Calculated properties

## HfO6Sr2Zr in No. 38
r2SCAN meta-GGA results
remark: doubtful
hole conductivity effective mass (directional harmonic mean): 1.389 m0

## SiTi in No. 65, +2.4% biaxial strain in the (100) plane
DFT (PBE) results
frequency of the lowest Γ-point optical mode (negative values denote imaginary frequencies): 75.78 cm-1

## SbSBr in Pnma, +2.4% biaxial strain in the (100) plane, other dimensions held
PBE0@PBE results
theoretical bandgap energy: 2.92 eV
lab value: unstrained SbSBr (Pnma): band gap = 2.2 eV

## InGaSe2, sheet, +0.75% biaxial strain in its plane
HSE06 hybrid DFT results
theoretical bandgap energy: 2.06 eV

## BaHfN2 in R3m
DFT (PBEsol) results
remark: without LO-TO splitting
highest optical phonon frequency at Γ: 788 cm-1

## Sr2ScTaO6 in R-3
DFT (PBEsol) results
conduction-band effective mass: 0.73 m0

## GeO8Zr3 in No. 38
r2SCAN meta-GGA results
volume: 11.1 Å^3/atom
lab value: GeO8Zr3 (I-42m): volume = 10.91 Å³/atom (diffraction)

## PdMoTe4 in P-3m1
rev-vdW-DF2 results
mean density of states in a window of roughly ±0.2 eV centred on E_F: 0.655 states/eV per atom